Computed values

[GGA-PBEsol] orthorhombic Nb₆Cu₄Ga₃ (space group P2₁2₁2₁): volume per atom = 15 Å³ per atom
[r²SCAN] orthorhombic NaCdP (space group Pnma): net magnetization = 0.0 μB per atom
[r²SCAN] rhombohedral Y₂Cu₆Zn₁₁ (space group R3̄m): mass per unit volume = 7.63 g/cm3, energy above the convex hull of competing phases = 24 meV per atom, crystal binding energy relative to isolated atoms = 2.76 eV/atom, total DOS at the Fermi energy = 0.34 per eV per atom
[HSE06+D3] tetragonal tin diselenide (space group P4₂/nmc): volume per atom = 28 Å³ per atom; vs experimental value: SnSe2 (P-3m1): volume 25.64 Å³/atom (diffraction)
[r²SCAN] monoclinic LiZn₂O(BO₃) (space group Pc): volume per atom = 10 Å³ per atom
[r²SCAN] YNb4TcRu4 (space group P4/m): volume per atom = 17 Å³ per atom
[GGA-PBEsol] TiFeCoAl (space group P4/nmm): ΔEf = -0.6 eV/atom
[r²SCAN] hexagonal ordered Ba₀.₅Sr₀.₅Cu (space group P6̄m2): r2SCAN electron-phonon resistivity at room temperature in the lowest-resistivity direction = 28.25 uOhm cm, ρ_max/ρ_min over crystal directions in r2SCAN = 1.08, r2SCAN electron-phonon resistivity at 77 K in the Ziman approximation = 6.03 uOhm cm, r2SCAN phonon-limited TCR at room temperature = 0.344 % per K, r2SCAN Drude scattering time τ at room temperature = 19.5 fs, plasma energy ħω_p (r2SCAN) = 2.94 eV
[r²SCAN] monoclinic K₂NbO₃(OH) (space group Pc): electronic contribution to the dielectric constant = 3.43, lowest Γ-point optical vibrational wavenumber = 30 cm⁻¹, highest zone-centre phonon wavenumber with the longitudinal-optical (LO) correction = 3831 cm⁻¹, average frequency ω_avg of the polar lattice vibrations = 187 cm⁻¹
[the learned potential PET-MAD, at its own relaxed structure and not DFT's] KTe3 (space group Cmcm): MLIP-relaxed volume = 42.45 Å³ per atom, ML-potential energy of formation for structures optimised with the same potential = -0.510 eV/atom, MLIP energy above competing phases (MLIP-relaxed structures) = 72 meV per atom
[derived from r2SCAN and from harmonic phonons (PBEsol)] tetragonal Ta₂N₃ (space group P4̄m2): CV per unit volume at 298 K from PBEsol harmonic phonons = 2.85 MJ/(m³·K)
[r2SCAN, for the best-conducting or the mean polarisation] rhombohedral Li₆Cu₈Cd₁₅ (space group R3̄m), wavelength: 633, thickness: 10 (remark: above a zero of ε1 at 2.72 eV that is too damped to count): lowest plasmon energy for the electric field along the most conductive direction or averaged over directions = 8.85 eV
[HSE06+D3] monoclinic ammonia gallane (space group P2₁/m): ΔEf = -0.2 eV/atom
[HSE06] alumotantite (aluminum tantalate): calculated E_gap = 5.0 eV
[HSE06] TaNbSe2Cl2 (space group P3m1): calculated E_gap = 1.4 eV
[r²SCAN] monoclinic Ca₂AlAsO₆ (space group P2₁/c): electronic contribution to the dielectric constant = 3.70, lowest Γ-point optical vibrational wavenumber = 135 cm⁻¹, highest zone-centre phonon wavenumber with the longitudinal-optical (LO) correction = 814 cm⁻¹, average frequency ω_avg of the polar lattice vibrations = 272 cm⁻¹
[PBEsol, fully quasi-harmonic] rhombohedral ErInTe₂ (space group R3̄m): average linear CTE at room temperature from full quasi-harmonic PBEsol calculations = 22.0 ×10⁻⁶ K⁻¹
[r²SCAN] orthorhombic Y₂Ni₂Sn (space group Immm): smallest principal plasma frequency = 2.91 eV, maximum plasma frequency over all directions = 4.02 eV, square root of the Fermi-surface average of v_F² = 3.85 10⁵ m/s, ρλ = 16.0 10⁻¹⁶ Ω m², resistivity × electron MFP, best axis = 13.8 10⁻¹⁶ Ω m², highest ρλ among the transport axes = 22.2 10⁻¹⁶ Ω m²
[r2SCAN, from the optical spectrum] hexagonal CaHg₂ (space group P6/mmm): intraband plasma frequency = 5.24 eV
[r2SCAN+U] orthorhombic LiCrF₄ (space group Cmmm): mass per unit volume = 3.53 g/cm3, energy above the convex hull of competing phases = 11 meV per atom
[r2SCAN+D4] trigonal MoTeSO₈ (space group P3m1): net magnetization = 0.0 μB per atom
[r2SCAN+rVV10] Pb3Sb2Te6 (space group C2/m): volume per atom = 35 Å³ per atom
[optB86b-vdW] monoclinic LuTiO₃Cl (space group C2/m): net magnetization = 0.0 μB per atom
[r²SCAN] orthorhombic tantalum dioxychloride (space group Cmcm): volume per atom = 19 Å³ per atom